Task: estimate the HSE06 result for KBaAu3Sb2 [R-3m].
Answer: computed bandgap energy 0.10 eV

Task: estimate the vdW-DF3-opt2 result for RbKO [R-3m].
Answer: ΔEf -1.13 eV per atom

Task: estimate the r2SCAN+rVV10 result for RbAuO2 [Cmcm].
Answer: K0 35 GPa

Q: What does r2SCAN+rVV10 give for EuSnBi [I41/amd] (remark: the magnetic order is undecided)?
A: The max. atomic moment is 6.82 μB, the magnetic polarization J is 0.00 T, the abs(P(EF)) is 0.0 % and the energy advantage of parallel spin alignment over the best alternative arrangement is -3 meV per magnetic atom.

Q: What does HSE06 give for NaBS2 [R-3c]?
A: The computed Eg^dir is 3.50 eV.

Q: What does r2SCAN+rVV10 give for Pb5O4S [Pmmn]?
A: The O p-orbital contribution to the top of the valence band is 38 %.

Q: What does r2SCAN give for Tl3ScF6 [C2/m] (no spin)?
A: The ΔEf is -2.85 eV per atom.

Q: What does PBE give for BaLa2TiS5 [I4/mcm]?
A: The total magnetic moment per atom is 0.00 μ_B/atom.

Task: estimate the r2SCAN result for La8Sb3I8 [P-3m1].
Answer: computed bandgap energy 0.00 eV

Q: What does r2SCAN+rVV10 give for Sn2Mo3O8 [R3m]?
A: The mass per unit volume is 5.39 g/cm³ and the cohesive energy (E_coh) is 5.58 eV per atom.

Task: estimate the r2SCAN result for RbZnSb [P63/mmc].
Answer: computed bandgap energy 0.89 eV

Q: What does r2SCAN give for SrNi2As2 [P4/nmm]?
A: The volume per atom is 17.2 Å³ per atom.

Task: estimate the HSE06 result for BaSrBiScO6 [F-43m].
Answer: computed Eg^dir 3.68 eV

Measurements on LaSb (Fm-3m) find a volume of 33.93 Å³/atom (diffraction) and a formation enthalpy of -261.1 kJ/mol (300 K, direct-reaction isoperibol calorimetry).
Q: What does LDA give for B1 LaSb (compare: elements)?
A: The volume in the local-density approximation is 32.78 Å³ per atom and the LDA formation energy is -1.258 eV per atom.

Q: What does r2SCAN+rVV10 give for TlSb2AsTe2 [P-3m1]?
A: The total magnetic moment per atom is 0.00 μ_B/atom.

Task: estimate the r2SCAN+rVV10 result for Tl2Hg3S4 [C2].
Answer: mass per unit volume 7.32 g/cm³, energy above the convex hull of competing phases 80 meV per atom and cohesive energy (E_coh) 2.37 eV per atom